Calculated properties

HgIn2S4 (space group Fd-3m) by hybrid DFT (HSE06) → theoretical E$_{gap}$ 1.50 eV [lab value: band gap 2.0 eV (spinel, 300 K, direct, optical)]
CeFe₃Si₂ (space group P6/mmm, #191), treated as non-magnetic by DFT (r2SCAN) → theoretical E$_{gap}$ 0.00 eV
Cr2O3F (space group Amm2) by r2SCAN+U+rVV10 → theoretical E$_{gap}$ 0.00 eV
NaAu (space group Fd-3m) by DFT-PBE → theoretical E$_{gap}$ 0.00 eV
PbHgO$_{2}$F$_{2}$ (space group Fdd2) by DFT (r2SCAN) → theoretical E$_{gap}$ 0.38 eV
K$_{2}$PdTeO$_{5}$ (space group P2$_{1}$/m) by DFT (r2SCAN) → theoretical E$_{gap}$ 1.85 eV
tetragonal CsAuBr₃ perovskite (space group I4/mmm) by hybrid DFT (HSE06) → theoretical E$_{gap}$ 1.05 eV [lab value: band gap 1.6 eV (optical measurement)]
RbSrTaO$_{4}$ (space group P4/nmm) by DFT (r2SCAN) → theoretical E$_{gap}$ 2.56 eV